{"compound": "SnGeSi2O8", "space_group": "C2/m", "method": "SevenNet-0 (machine-learned potential)", "remark": "without LO-TO splitting", "maximum zone-center phonon frequency (no LO-TO splitting) [cm^-1]": 847}
{"compound": "ordered Ga0.5Al0.5As0.5Sb0.5", "space_group": "#156", "system": "+3.6% [1-100]/[0001] shear strain", "method": "PBEsol", "remark": "without LO-TO splitting", "maximum zone-center phonon frequency (no LO-TO splitting) [cm^-1]": 354}
{"compound": "TaRuCoAl", "space_group": "#99", "system": "ε_biax = -0.75% in the (001) plane", "method": "PBEsol", "remark": "without LO-TO splitting", "maximum zone-center phonon frequency (no LO-TO splitting) [cm^-1]": 373}
{"compound": "In2O3 (indium oxide)", "space_group": "#160", "method": "r2SCAN", "remark": "without LO-TO splitting", "maximum zone-center phonon frequency (no LO-TO splitting) [cm^-1]": 612, "experiment": "In2O3 (cubic bixbyite, Ia-3): highest zone-centre phonon = 636.2 cm⁻¹ (single crystal, 10 K, Raman spectroscopy)"}
{"compound": "B2 HfRu", "space_group": "#221", "system": "ε_biax = -2% in the (110) plane", "method": "PBEsol", "remark": "without LO-TO splitting", "maximum zone-center phonon frequency (no LO-TO splitting) [cm^-1]": 190}
{"compound": "gallium antimonide-I", "system": "ε_biax = -4.5% in the (111) plane", "method": "CHGNet 0.3.0+D3(BJ) (machine-learned potential)", "remark": "without LO-TO splitting", "maximum zone-center phonon frequency (no LO-TO splitting) [cm^-1]": 146, "experiment": "unstrained GaSb (zinc blende, F-43m): highest zone-centre phonon = 225.6 cm⁻¹ (Raman scattering)"}
{"compound": "SiGe", "space_group": "P-3m1", "method": "GFN1-xTB (tight binding)", "remark": "without LO-TO splitting", "maximum zone-center phonon frequency (no LO-TO splitting) [cm^-1]": 429, "experiment": "Si0.5Ge0.5 (diamond-type random alloy, Fd-3m): highest zone-centre phonon = 490 cm⁻¹ (film, 300 K, Raman scattering)"}
{"compound": "columbite-type tin dioxide", "method": "r2SCAN+D3(BJ)", "remark": "without LO-TO splitting", "maximum zone-center phonon frequency (no LO-TO splitting) [cm^-1]": 752, "experiment": "SnO2 (rutile, P42/mnm): highest zone-centre phonon = 776 cm⁻¹ (B2g Raman)"}
{"compound": "K2ZrWO6", "space_group": "#123", "method": "PET-OMat-S (machine-learned potential)", "remark": "without LO-TO splitting", "maximum zone-center phonon frequency (no LO-TO splitting) [cm^-1]": 778}
{"compound": "ordered GaP0.5As0.5", "space_group": "#156", "system": "+4.5% [11-20]/[1-100] shear strain", "method": "GFN1-xTB (tight binding)", "remark": "without LO-TO splitting", "maximum zone-center phonon frequency (no LO-TO splitting) [cm^-1]": 301}
{"compound": "AlPO4", "space_group": "I-4", "system": "+1.2% uniaxial strain along [110]", "method": "PBEsol", "remark": "without LO-TO splitting", "maximum zone-center phonon frequency (no LO-TO splitting) [cm^-1]": 1097}
{"compound": "NiCl2 (nickel chloride)", "system": "freestanding sheet, -1.2% in-plane biaxial strain", "method": "PBE+U", "remark": "without LO-TO splitting", "maximum zone-center phonon frequency (no LO-TO splitting) [cm^-1]": 292}
{"compound": "CrMnO4", "space_group": "#65", "method": "SevenNet-0 (machine-learned potential)", "remark": "without LO-TO splitting", "maximum zone-center phonon frequency (no LO-TO splitting) [cm^-1]": 639}
{"compound": "PbC3O8", "space_group": "#65", "method": "PBE", "remark": "without LO-TO splitting", "maximum zone-center phonon frequency (no LO-TO splitting) [cm^-1]": 1262}
{"compound": "TaMo5", "space_group": "P2/m", "method": "PW91", "remark": "without LO-TO splitting", "maximum zone-center phonon frequency (no LO-TO splitting) [cm^-1]": 253}
{"compound": "CoNi4Si10", "space_group": "#71", "method": "PET-OMat-S (machine-learned potential)", "remark": "without LO-TO splitting", "maximum zone-center phonon frequency (no LO-TO splitting) [cm^-1]": 394}
{"compound": "B4NPAs2", "space_group": "#160", "method": "MACE-MPA-0 (machine-learned potential)", "remark": "without LO-TO splitting", "maximum zone-center phonon frequency (no LO-TO splitting) [cm^-1]": 824}
{"compound": "SiCu3", "space_group": "#221", "system": "lattice parameters set to PtCu3 values", "method": "MACE-MPA-0 (machine-learned potential)", "remark": "without LO-TO splitting", "maximum zone-center phonon frequency (no LO-TO splitting) [cm^-1]": 206}
{"compound": "GaNbO4 (gallium niobate)", "space_group": "#115", "method": "MACE-MPA-0 (machine-learned potential)", "remark": "without LO-TO splitting", "maximum zone-center phonon frequency (no LO-TO splitting) [cm^-1]": 656}
{"compound": "hexagonal zinc selenide", "method": "PBE", "remark": "without LO-TO splitting", "maximum zone-center phonon frequency (no LO-TO splitting) [cm^-1]": 203, "experiment": "ZnSe (zinc blende, F-43m): highest zone-centre phonon = 205 cm⁻¹ (powder, 300 K, Raman scattering)"}
{"compound": "α-tin monoxide", "space_group": "#129", "system": "+1.5% (001) biaxial strain, out-of-plane dimension fixed", "method": "r2SCAN+rVV10", "remark": "without LO-TO splitting", "maximum zone-center phonon frequency (no LO-TO splitting) [cm^-1]": 451}
{"compound": "Ca3AsSb", "space_group": "#221", "system": "uniaxial [110] strain of -1.2%", "method": "PBEsol", "remark": "without LO-TO splitting", "maximum zone-center phonon frequency (no LO-TO splitting) [cm^-1]": 322}
{"compound": "Al4P3As", "space_group": "Pmm2", "method": "GFN1-xTB (tight binding)", "remark": "without LO-TO splitting", "maximum zone-center phonon frequency (no LO-TO splitting) [cm^-1]": 397}
{"compound": "ordered Mg0.25Hg0.25Zn0.5O", "space_group": "#156", "system": "+4.5% [0001]/[1-100] shear strain", "method": "PBE", "remark": "without LO-TO splitting", "maximum zone-center phonon frequency (no LO-TO splitting) [cm^-1]": 557}
{"compound": "ordered Cd0.5Hg0.5Se", "space_group": "#156", "system": "uniaxial [1-100] strain of -1.5%", "method": "PBE", "remark": "without LO-TO splitting", "maximum zone-center phonon frequency (no LO-TO splitting) [cm^-1]": 169}
{"compound": "cubic perovskite lead hafnate", "method": "PBEsol", "remark": "without LO-TO splitting", "maximum zone-center phonon frequency (no LO-TO splitting) [cm^-1]": 580}
{"compound": "In2Ga2SSe3", "space_group": "P3m1", "method": "PBE+D3(BJ)", "remark": "without LO-TO splitting", "maximum zone-center phonon frequency (no LO-TO splitting) [cm^-1]": 287}
{"compound": "ScIn2GaO6", "space_group": "P-6m2", "method": "PBE", "remark": "without LO-TO splitting", "maximum zone-center phonon frequency (no LO-TO splitting) [cm^-1]": 622}
{"compound": "BC2N", "space_group": "#25", "system": "ε_biax = -1.5% in the (100) plane", "method": "SevenNet-0+D3(BJ) (machine-learned potential)", "remark": "without LO-TO splitting", "maximum zone-center phonon frequency (no LO-TO splitting) [cm^-1]": 1158}
{"compound": "Ba4Zr3SnO12", "space_group": "#123", "system": "+2% (001) biaxial strain, out-of-plane dimension fixed", "method": "r2SCAN", "remark": "without LO-TO splitting", "maximum zone-center phonon frequency (no LO-TO splitting) [cm^-1]": 712}
{"compound": "ordered InGa0.5Al0.5O3", "space_group": "#146", "method": "PBEsol", "remark": "without LO-TO splitting", "maximum zone-center phonon frequency (no LO-TO splitting) [cm^-1]": 652}
{"compound": "In3P2Sb", "space_group": "#156", "method": "PBE", "remark": "without LO-TO splitting", "maximum zone-center phonon frequency (no LO-TO splitting) [cm^-1]": 294, "experiment": "In3P2Sb (alloy, F-43m): highest zone-centre phonon = 295 cm⁻¹ (film, room-temperature Raman scattering)"}